Simulation summary

[r²SCAN+D3(BJ)] SnF4 (space group I4/mmm), In substituting for Sn, 1 in 5: cell parameter a = 4.073 Å, average bond length at the dopant site (6 nearest neighbors) = 2.077 Å, volumetric strain based on volume per atom = 2.112 %
[B3LYP] WSSe (space group Pm), neutral S vacancy (site 2 of 4), 24-atom cell: theoretical widest band gap in the vicinity of the Fermi level = 1.568 eV, theoretical HOMO-LUMO gap = 1.568 eV; vs measured: WSSe (P3m1): optical gap = 1.89 eV (film, 1 layer, 4 K, reflectance contrast and photoluminescence)